DFT results

| Formula | Space group | System | measured | Method | Remark | Volume [Å³ per atom] |
|---|---|---|---|---|---|---|
| Ag$_6$SeO$_6$ | R$\bar{3}$, rhombohedral | - | - | SevenNet-0 (machine-learned potential) | doubtful: it relaxed to a cell whose proportions differ from the given one's by over 8% | 14.7 |
| Ag$_2$CuSn$_2$ | I4/mmm, tetragonal | - | - | vdW-DF3-opt1 | - | 19.4 |
| FeNi$_5$ | Cmmm, orthorhombic | - | - | MEAM (force field) | - | 11.1 |
| rosiaite (PbSb$_2$O$_6$) | - | under 7.5 GPa pressure | PbSb2O6 (P-31m) at ambient pressure: volume 14.54 Å³/atom (diffraction) | DFT-r2SCAN | - | 13.7 |